{"formula": "RbPb2Cl5", "sg": "P21/c", "xc": "BLYP", "heat of formation [eV/atom]": -1.48}
{"formula": "Ce₂O₃", "sg": "P-3m1, no. 164", "xc": "r²SCAN+D3", "heat of formation [eV/atom]": -3.64, "experiment": "formation enthalpy -435 kcal/mol, or -3.77 eV/atom (298 K, combustion calorimetry)"}
{"formula": "CePt", "sg": "Cmcm, no. 63", "xc": "optB86b-vdW", "heat of formation [eV/atom]": -1.04, "experiment": "formation enthalpy -207.6 kJ/mol (298 K, high temperature calorimetry)"}
{"formula": "pyrite-type SiP₂", "sg": "Pa-3, no. 205", "xc": "vdW-DF2", "heat of formation [eV/atom]": 0.08}
{"formula": "YAlO₃ perovskite", "xc": "MS2", "heat of formation [eV/atom]": -3.46, "experiment": "formation enthalpy -1813.4 kJ/mol (perovskite, 298 K)"}
{"formula": "Heusler Ni₂TiGa", "xc": "revPBE", "heat of formation [eV/atom]": -0.52, "experiment": "formation enthalpy -170 kJ/mol (give or take 0.023, by high-temperature direct reaction calorimetry)"}
{"formula": "FeI₂", "sg": "P-3m1, no. 164", "xc": "r²SCAN+rVV10, corrected for spin-orbit coupling", "heat of formation [eV/atom]": -0.25, "experiment": "formation enthalpy -27 kcal/mol (298 K)"}
{"formula": "La3Se4", "sg": "I-43d", "xc": "HSEsol", "heat of formation [eV/atom]": -2.28, "experiment": "formation enthalpy -1340 kJ/mol (298 K)"}
{"formula": "alpha-Li₃N", "xc": "LAK", "heat of formation [eV/atom]": -0.40, "experiment": "formation enthalpy -164.4 kJ/mol (298 K)"}
{"formula": "alpha-ThC₂", "xc": "hybrid DFT (HSE06)", "heat of formation [eV/atom]": -0.30, "experiment": "formation enthalpy -117.2 kJ/mol (monoclinic, 298 K)"}
{"formula": "hexagonal Laves phase YOs₂", "xc": "HSEsol", "heat of formation [eV/atom]": -0.27, "experiment": "formation enthalpy -74.4 kJ/mol, or -0.257 eV/atom (powder, direct synthesis calorimetry at 1473 K)"}
{"formula": "huebnerite MnWO₄", "xc": "hybrid DFT (HSE06)", "heat of formation [eV/atom]": -2.16, "experiment": "formation enthalpy -1305 kJ/mol (monoclinic, 298 K)"}
{"formula": "spinel LiTi₂O₄", "xc": "DFT (PBEsol)", "heat of formation [eV/atom]": -2.94}
{"formula": "L12 PdAu₃", "xc": "DFT (PBE)", "heat of formation [eV/atom]": -0.07, "experiment": "PdAu3 (alloy, Fm-3m): formation enthalpy -32 kJ/mol (298 K, direct reaction calorimetry)"}
{"formula": "rock-salt TbN", "xc": "rev-vdW-DF2", "heat of formation [eV/atom]": -1.85, "experiment": "formation enthalpy -350 kJ/mol (powder, 298 K, oxide melt solution calorimetry)"}
{"formula": "chalcopyrite CdGeAs₂", "xc": "HSEsol", "heat of formation [eV/atom]": -0.14, "experiment": "formation enthalpy -64.8 kJ/mol, or -0.168 eV/atom"}
{"formula": "AlB2-type NbB2", "sg": "P6/mmm", "xc": "MACE-MPA-0 (a learned potential that was trained on PBE), at its own relaxed structure and not DFT's", "heat of formation [eV/atom]": -0.74, "experiment": "formation enthalpy -60 kcal/mol (298 K)"}
{"formula": "MoSi2-type OsAl₂", "xc": "hybrid DFT (HSE06)", "heat of formation [eV/atom]": -0.72}
{"formula": "orthorhombic As₂O₅", "xc": "r²SCAN+D3", "heat of formation [eV/atom]": -1.24, "experiment": "formation enthalpy -221.1 kcal/mol (298 K)"}
{"formula": "ScCo2", "sg": "Fd-3m", "xc": "PBE0", "heat of formation [eV/atom]": -0.21, "experiment": "formation enthalpy -97.49 kJ/mol (powder, direct synthesis calorimetry)"}
{"formula": "Pt₂Al₃", "sg": "P-3m1, no. 164", "xc": "revPBE+D3", "heat of formation [eV/atom]": -0.92, "experiment": "formation enthalpy -475 kJ/mol (quoted from the de Boer and Pretorius compilations)"}
{"formula": "Cu3SbSe3", "sg": "Pnma", "xc": "DFT (PBEsol)", "heat of formation [eV/atom]": -0.12, "experiment": "formation enthalpy -164 kJ/mol (at 298 K, by electromotive force measurements)"}
{"formula": "L12 Pd₃Sn", "sg": "Pm-3m, no. 221", "xc": "optB88-vdW", "heat of formation [eV/atom]": -0.48}
{"formula": "EuPd₂Si₂", "sg": "I4/mmm, no. 139", "xc": "r²SCAN+D4", "heat of formation [eV/atom]": -0.87}
{"formula": "B11 TiAg", "xc": "RPBE", "heat of formation [eV/atom]": -0.06, "experiment": "formation enthalpy -3.199 kJ/mol (powder, direct synthesis calorimetry)"}
{"formula": "Co₃O₄", "sg": "Fd-3m, no. 227", "xc": "hybrid DFT (HSE06)", "heat of formation [eV/atom]": -1.46, "experiment": "formation enthalpy -854 kJ/mol (298 K)"}
{"formula": "rock-salt TiN", "sg": "Fm-3m", "xc": "rev-vdW-DF2", "heat of formation [eV/atom]": -1.93, "experiment": "formation enthalpy -336.6 kJ/mol (NaCl type)"}
{"formula": "Zn₃As₂", "sg": "P4₂/nmc, no. 137", "xc": "rVV10", "heat of formation [eV/atom]": -0.12, "experiment": "formation enthalpy -136 kJ/mol"}
{"formula": "antifluorite K₂Te", "xc": "r²SCAN-L", "heat of formation [eV/atom]": -1.18}
{"formula": "defect chalcopyrite HgGa₂S₄", "sg": "I-4, no. 82", "xc": "DFT (PBE)", "heat of formation [eV/atom]": -0.55}
{"formula": "cubic La₂O₃", "sg": "Ia-3, no. 206", "xc": "PET-MAD (a learned potential that was trained on r²SCAN), at its own relaxed structure and not DFT's", "heat of formation [eV/atom]": -3.69, "experiment": "La2O3 (hexagonal, P-3m1): formation enthalpy -428.6 kcal/mol (298 K)"}
{"formula": "Nd₂Ti₂O₇", "sg": "P2₁, no. 4", "xc": "BLYP", "heat of formation [eV/atom]": -3.41}